## rock-salt CoO in Fm-3m
harmonic phonons (r2SCAN+U, with PBEsol+U's Born charges) results
lowest optical phonon at Γ (negative if imaginary) by r2SCAN+U: 306 cm⁻¹
highest phonon at Γ without the LO shift by r2SCAN+U: 371 cm⁻¹
lowest phonon among the waves that double the cell (negative if imaginary) by r2SCAN+U: 150 cm⁻¹
most imaginary phonon (negative, or 0 if there is none) by r2SCAN+U: 0 cm⁻¹
top of the phonon spectrum by r2SCAN+U: 552 cm⁻¹
mean phonon frequency by r2SCAN+U: 296 cm⁻¹
measured: highest zone-centre phonon 335.7 cm⁻¹ (rocksalt, paramagnetic, single crystal, 295 K, infrared reflectivity)

## FeHF4 in Imma
harmonic phonons (r2SCAN+U, with PBEsol+U's Born charges) results
lowest optical phonon at Γ (negative if imaginary) by r2SCAN+U: 112 cm⁻¹
highest phonon at Γ without the LO shift by r2SCAN+U: 3808 cm⁻¹
lowest phonon among the waves that double the cell (negative if imaginary) by r2SCAN+U: 67 cm⁻¹
most imaginary phonon (negative, or 0 if there is none) by r2SCAN+U: 0 cm⁻¹
top of the phonon spectrum by r2SCAN+U: 3843 cm⁻¹
mean phonon frequency by r2SCAN+U: 487 cm⁻¹

## triclinic Li₃NiMoO₅ in P-1
harmonic phonons (r2SCAN+U, with PBEsol+U's Born charges) results
lowest optical phonon at Γ (negative if imaginary) by r2SCAN+U: 135 cm⁻¹
highest phonon at Γ without the LO shift by r2SCAN+U: 720 cm⁻¹
lowest phonon among the waves that double the cell (negative if imaginary) by r2SCAN+U: 71 cm⁻¹
most imaginary phonon (negative, or 0 if there is none) by r2SCAN+U: 0 cm⁻¹
top of the phonon spectrum by r2SCAN+U: 766 cm⁻¹
mean phonon frequency by r2SCAN+U: 359 cm⁻¹

## trigonal Li₇Mn₂O₆F₃ in P-31m
harmonic phonons (r2SCAN+U, with PBEsol+U's Born charges) results
lowest optical phonon at Γ (negative if imaginary) by r2SCAN+U: 149 cm⁻¹
highest phonon at Γ without the LO shift by r2SCAN+U: 690 cm⁻¹
lowest phonon among the waves that double the cell (negative if imaginary) by r2SCAN+U: 75 cm⁻¹
most imaginary phonon (negative, or 0 if there is none) by r2SCAN+U: 0 cm⁻¹
top of the phonon spectrum by r2SCAN+U: 729 cm⁻¹
mean phonon frequency by r2SCAN+U: 390 cm⁻¹

## orthorhombic LiMnO₂
harmonic phonons (r2SCAN+U, with PBEsol+U's Born charges) results
lowest optical phonon at Γ (negative if imaginary) by r2SCAN+U: 94 cm⁻¹
highest phonon at Γ without the LO shift by r2SCAN+U: 658 cm⁻¹
lowest phonon among the waves that double the cell (negative if imaginary) by r2SCAN+U: 84 cm⁻¹
most imaginary phonon (negative, or 0 if there is none) by r2SCAN+U: 0 cm⁻¹
top of the phonon spectrum by r2SCAN+U: 729 cm⁻¹
mean phonon frequency by r2SCAN+U: 363 cm⁻¹
measured: highest zone-centre phonon 657 cm⁻¹ (powder, Raman)